DFT results

Ba2CoRhGa6 [R-3m] by r²SCAN => volume 21.1 Å³ per atom
FeZr3 [#12] by r²SCAN => DOS at the Fermi level 0.96 per eV per atom
AlFeRh2 [#225] by r²SCAN => reflectance at 450 nm 55 %, reflectance at 550 nm 56 %, reflectance at 633 nm 52 %, reflectance at 650 nm 52 %
SnCrCsCl6 [#149] by HSE06 => computed minimum vertical gap between the valence and conduction bands 2.77 eV, computed band gap with SOC 2.75 eV
In2MnMgBr6 [#2] by r²SCAN+U+rVV10 => magnetic moment 0.00 μB/atom
Ca2Sb2O6(O2) [P-1] by r²SCAN => zz component of the Ca electric-field-gradient tensor in its principal axis system -1.50 ×10²¹ V/m², asymmetry parameter of the electric field gradient at Ca 0.91, modulus of the calcium nuclear quadrupole coupling e²Qq/h 1.48 MHz, highest Ca NQR frequency 0.290 MHz, zz component of the Sb electric-field-gradient tensor in its principal axis system -11.7 ×10²¹ V/m², asymmetry parameter of the electric field gradient at Sb 0.45
RuMnP [#189] by r²SCAN => reflectance at 450 nm 52 %, reflectance at 550 nm 50 %, reflectance at 633 nm 49 %, reflectance at 650 nm 49 %
R-31 [#4] by r²SCAN+rVV10 => 2p-projected electron count per C site in the occupied bands 2.5, band center ε_2p − E_VBM of occupied C states -5.22 eV, 1s-projected electron count per H site in the occupied bands 0.7, band center ε_1s − E_VBM of occupied H states -5.23 eV, 3p-projected electron count per Cl site in the occupied bands 5.1, band center ε_3p − E_VBM of occupied Cl states -1.35 eV
Zr3Mn [P4/mmm] by r²SCAN => unscreened plasma energy of the conduction electrons 3.68 eV, lowest bare plasma energy over all polarisations 2.63 eV, energy of the lowest plasmon mode 16.27 eV, quasi-static Q_LSPR (−ε_1/ε_2) at 633 nm 0.38, solar absorptance α_s (opaque) 37 %, daylight transmittance of a 10 nm film 26 %
Pt2Ca2Sr [#127] by r²SCAN => (ρλ)_max (worst transport axis) 61.4 ×10⁻¹⁶ Ω m²
AlPt12Fe3 [#123] by r²SCAN => DOS at the Fermi level 0.69 per eV per atom
CdK2Ge2O6 [#20] by r²SCAN => E_form -1.81 eV atom⁻¹
PtYbSi [#62] by r²SCAN => E_form -1.16 eV atom⁻¹
VKCs2I6 [#12] by r²SCAN+U+rVV10 => distance between the nearest vanadium and iodine atoms 2.78 angstrom, distance between the nearest potassium and iodine atoms 3.30 angstrom, distance between the nearest cesium and iodine atoms 3.86 angstrom
Mg41Ce5 [#87] by r²SCAN => volume 24.6 Å³ per atom; vs expt.: volume 24.77 Å³/atom (diffraction)
Zr4O [#148] by r²SCAN => reflectance at 450 nm 52 %, reflectance at 550 nm 56 %, reflectance at 633 nm 57 %, reflectance at 650 nm 57 %
CsTlUCl6 [P-31c] by r²SCAN+U => average net Bader charge per Cs atom 0.90 e, average net Bader charge per Tl atom 0.81 e, average net Bader charge per U atom 2.43 e, average net Bader charge per Cl atom -0.69 e
Ta6InCl18 [#148] by r²SCAN => 5s-projected electron count per In site in the occupied bands 0.8, band center ε_5s − E_VBM of occupied In states -8.46 eV, 5p-projected electron count per In site in the occupied bands 1.3, 5d-projected electron count per Ta site in the occupied bands 3.5, band center ε_5d − E_VBM of occupied Ta states -3.42 eV, 3p-projected electron count per Cl site in the occupied bands 5.3
SnSbP [#8] by r²SCAN+rVV10 => unscreened plasma energy of the conduction electrons 3.30 eV, lowest bare plasma energy over all polarisations 2.32 eV, energy of the lowest plasmon mode 15.39 eV, solar absorptance α_s (opaque) 40 %, daylight transmittance of a 10 nm film 16 %, width of the photon-energy range with hyperbolic dispersion 0.00 eV
GaZn2Ti5 [#139] by r²SCAN => E_form -0.29 eV atom⁻¹
Al2RhNiCo2Mn2 [#115] by r²SCAN => ε_2^inter(3 eV) 17, ε_2^inter(5 eV) 7.2
AlCuPdZr [#186] by r²SCAN => Re ε_r at 633 nm wavelength 12, imaginary relative permittivity (2nk) at 633 nm 14
NbP2Se6 [#1] by r²SCAN+rVV10 => energy separation between the spin-up and spin-down valence band maxima 0.72 eV, width of the fully spin-polarized energy window above the CBM 0.16 eV
chromium gallium carbide [#194] by r²SCAN => modulus of the gallium nuclear quadrupole coupling e²Qq/h 61.7 MHz, highest Ga NQR frequency 30.8 MHz, zz component of the C electric-field-gradient tensor in its principal axis system 0.15 ×10²¹ V/m², asymmetry parameter of the electric field gradient at C 0.00
Be2BiCsCl8 [#148] by r²SCAN+rVV10 shifted to the HSE06 gap => refractive index at 589 nm (E ⊥ c) 1.91, index of refraction for c-polarized light (589 nm) 1.93
Sc3MgCu4 [R-3m] by r²SCAN => elastic shear modulus 47.4 GPa, elastic modulus 121 GPa, lateral contraction ratio ν 0.28, crystallographic density D_x 5.19 g/cc, bulk modulus B 90.5 GPa, universal anisotropy 0.25
AlY3O [#63] by r²SCAN => zz component of the Al electric-field-gradient tensor in its principal axis system 2.94 ×10²¹ V/m², asymmetry parameter of the electric field gradient at Al 0.36, modulus of the aluminum nuclear quadrupole coupling e²Qq/h 10.4 MHz, highest Al NQR frequency 3.05 MHz, zz component of the O electric-field-gradient tensor in its principal axis system 0.87 ×10²¹ V/m², asymmetry parameter of the electric field gradient at O 0.28
Ti2ZrScN4 [#10] by r²SCAN => average net Bader charge per Sc atom 1.77 e, average net Bader charge per Zr atom 2.05 e, average net Bader charge per Ti atom 1.85 e, average net Bader charge per N atom -1.88 e
HfNbCN [R3m] by r²SCAN => (ρλ)_max (worst transport axis) 14.9 ×10⁻¹⁶ Ω m²
ZnTiHf4 [#123] by r²SCAN => (ρλ)_max (worst transport axis) 24.5 ×10⁻¹⁶ Ω m²
ordered Ta2.5Nb0.5Mn2 [#123] by r²SCAN => elastic shear modulus 105 GPa, elastic modulus 273 GPa, lateral contraction ratio ν 0.31, crystallographic density D_x 13.5 g/cc, bulk modulus B 235 GPa, universal anisotropy 0.24
AuCuPt4Co2 [#99] by r²SCAN => volume 14.1 Å³ per atom